Simulation summary

ordered BaPdSe<sub>0.5</sub>S<sub>1.5</sub> [Pm] was studied in HSE06, where its calculated band gap equals 1.48 eV.
titanium diselenide [P6<sub>3</sub>/mmc] was studied in HSE06+D3(BJ) (remark: doubtful), where its calculated band gap equals 0.28 eV. As measured, TiSe2 (1T, normal state (1x1x1), P-3m1) has a band gap of 0.08 eV (300 K, ARPES).
Within HISS, Mn<sub>2</sub>MoN [R3m] (under biaxial strain of -2% in the (11-20) plane) is found to have a calculated band gap of 0.00 eV.
Cs6OSe2 [P-3m1] (at 0.5 GPa) was studied in r2SCAN+D3(BJ), where its calculated band gap equals 2.34 eV.
Within evGW0@r2SCAN, As<sub>2</sub>GeTe<sub>4</sub> [R-3m] (uniaxially strained by -1% along [11-20]) (remark: doubtful) is found to have a calculated band gap of 0.21 eV.
Within rVV10, C<sub>4</sub>N<sub>5</sub>Se<sub>3</sub> [P-1] (+2% (001) biaxial strain, out-of-plane dimension fixed) is found to have a calculated band gap of 0.00 eV.
Au<sub>3</sub>NaTe<sub>4</sub>V [P-43m] was studied in PBEsol, where its calculated band gap equals 0.00 eV.
Within HSE06, BrCl<sub>5</sub>CrCs<sub>2</sub>K [I4mm] is found to have a calculated band gap of 3.64 eV.